Calculated properties

BaHfO<sub>6</sub>W<sub>2</sub> (Amm2, orthorhombic) by G0W0 with spin-orbit coupling -> calculated band gap 2.09 eV
GaN<sub>4</sub>SbZn<sub>2</sub> (Pc, monoclinic) by HSE06 hybrid DFT -> calculated band gap 2.03 eV
irarsite (IrAsS) (P213) by HSE06 hybrid DFT -> calculated band gap 2.43 eV
InPSZn (R3m, rhombohedral) by r2SCAN+rVV10 -> calculated band gap 1.22 eV
GeO<sub>8</sub>Pt<sub>3</sub> (C2/m, monoclinic) by an optimally tuned hybrid with spin-orbit coupling -> calculated band gap 1.85 eV
Ag<sub>2</sub>Al<sub>4</sub>BiCuO<sub>12</sub> (Immm, orthorhombic) by HSE06 hybrid DFT -> calculated band gap 2.16 eV
B<sub>2</sub>GdO<sub>6</sub>Ti (P-1, triclinic) by r2SCAN+U -> calculated band gap 1.99 eV
SSn (P2<sub>1</sub>3, cubic) by HSE06 with spin-orbit coupling -> calculated band gap 2.08 eV [measured: SSn (Pnma): band gap = 1.09 eV]
low-temperature monoclinic BaBiO<sub>3</sub> (P2<sub>1</sub>/c, monoclinic) by HSE06 hybrid DFT -> calculated band gap 0.70 eV
CdPb<sub>2</sub>S<sub>3</sub> (P3m1, trigonal) by DD-r2SCANH with spin-orbit coupling -> calculated band gap 1.29 eV
ordered In<sub>0.25</sub>Al<sub>0.75</sub>P (P-43m, cubic) by r2SCANh -> calculated band gap 2.52 eV
ordered InSb<sub>0.5</sub>As<sub>0.5</sub> (I-42d, tetragonal), start: HSE06 by GW (G0W0 from HSE06) -> calculated band gap 0.33 eV [measured: InSb0.5As0.5 (alloy, zinc blende, F-43m): band gap = 0.11 eV (film, 5 K, magneto-infrared transmission)]